Computed values

According to r2SCAN, orthorhombic ruthenium silicide (RuSi₂) [Cmce] has a static dielectric constant of 34.

At the r2SCAN level, Sc4Zr3O12 [P1] shows a static dielectric constant of 25.

At the r2SCAN and r2SCAN+rVV10 level, Y3Au3Bi4 [I-43d] shows a static dielectric constant of 38.

According to r2SCAN, trigonal Ag₃Mg₂O₆Sb [P3₁12] has a static dielectric constant of 8.

According to r2SCAN, monoclinic calcium tungsten oxide (Ca₂WO₅) [C2] has a static dielectric constant of 9.

According to r2SCAN, Li2HfF6 [P-31m] has a static dielectric constant of 9.

At the r2SCAN level, Pb2YSbO6 [C2/c] shows a static dielectric constant of 43.

At the r2SCAN and r2SCAN+rVV10 level, Ag2MgSiSe4 [I-42m] shows a static dielectric constant of 9.

According to PBEsol+U, Na2Cu2(P2O7)F2 [C2/c] has a static dielectric constant of 8.

According to r2SCAN, triclinic niobium molybdenum oxide (Nb₁₂MoO₃₃) [P1] has a static dielectric constant of 45.

According to r2SCAN and r2SCAN+rVV10, tetragonal germanium disulphide [P4₂/nmc] has a static dielectric constant of 9.

According to r2SCAN+U+rVV10 and HSE06, VMo2Se2S4 [P3m1] has a static dielectric constant of 13.

According to r2SCAN and r2SCAN+rVV10, hexagonal MoSe₃TeW [P6̄m2] has a static dielectric constant of 14.

At the r2SCAN level, rhombohedral lithium scandium sulfide (LiScS₂) [R3̄m] shows a static dielectric constant of 19.

According to r2SCAN, Pb3ZrTi2O9 [Pmm2] has a static dielectric constant of 84.

At the r2SCAN level, M-holmium orthotantalate shows a static dielectric constant of 19.

According to r2SCAN, monoclinic lithium trititanate [P2₁/m] has a static dielectric constant of 22.

At the r2SCAN level, Na3AuO2 [P42/mnm] shows a static dielectric constant of 7.

According to r2SCAN, BiIrS [P213] has a static dielectric constant of 26.

According to r2SCAN, monoclinic calcium silver scandium sulfide (CaAgScS₃) [P2₁/m] has a static dielectric constant of 22.

At the r2SCAN level, orthorhombic AgCuIn₂S₈Sn₂ [Imm2] shows a static dielectric constant of 14.

At the r2SCAN and r2SCAN+rVV10 level, triclinic BBaS₃ [P1] shows a static dielectric constant of 9.

According to r2SCAN, andalusite (Al₂O₅Si) has a static dielectric constant of 7. In experiments on it, the static permittivity is 8.28 (measured on mineral powder).

At the r2SCAN level, alpha-dizirconium oxide phosphate shows a static dielectric constant of 10.